crystal & symmetry & system & functional & remark & calculated band gap [eV] & observed \\
\hline
AlTeS & P2$_1$/c & [010], [001] shear strain component = +3% & DFT (r2SCAN) & - & 0.00 & - \\
Na2SnI4 & Cmmm & - & WC & - & 2.37 & - \\
Mg3Hg5S7Se & P3m1 & on the lattice of Cd3Hg5S7Se & B3LYP & - & 0.78 & - \\
HfNi$_2$Al$_5$ & I4/mmm & -3% biaxial strain parallel to (001) & LDA (VWN) & - & 0.00 & - \\
Cu$_3$ScAl$_2$Se$_6$ & C2 & - & rVV10 & - & 1.15 & - \\
ilmenite-type MgGeO$_3$ & R-3 & uniaxial [1-100] strain of -0.5% & optPBE-vdW & - & 3.71 & unstrained MgGeO3 (Pbca): optical gap 5.68 eV (polycrystal, 295 K, diffuse reflectance) \\
La$_4$Y$_3$AlO$_{12}$ & P-1 & +2.4% biaxial strain parallel to (100) & hybrid DFT (HSE06) & - & 5.75 & - \\
ZnV2Se4 & C2/m & +1.5% biaxial strain in the (001) plane & BEEF-vdW & - & 0.00 & - \\
InGaS$_2$Se & Cm & - & hybrid DFT (HSE06) & - & 1.38 & - \\
Cs$_2$ZnClI$_3$ & Immm & - & DFT (r2SCAN) & - & 2.12 & - \\
RbAlAsH & P6$_3$mc & lattice parameters set to RbAlPH values & HSEsol & - & 2.44 & - \\
Cd$_5$MgSe$_4$Te$_2$ & P3m1 & +1.6% strain along the [11-20] axis, no transverse cell relaxation & DFT-PBEsol & doubtful: the gap is so narrow that the bands may be crossed or inverted & 0.13 & - \\
TiCr2AlC2 & P63/mmc & +3.38% shear strain between [11-20] and [0001] & DFT (r2SCAN) & - & 0.00 & - \\
SnS2O6 & P-3m1 & - & HSE06+D3(BJ) & - & 4.50 & - \\
LaMnP2 & R-3m & - & SCAN+rVV10 & - & 0.00 & - \\
Ta5C3P2 & R-3m & -3% uniaxial strain along [0001] & hybrid DFT (HSE06) & - & 0.00 & - \\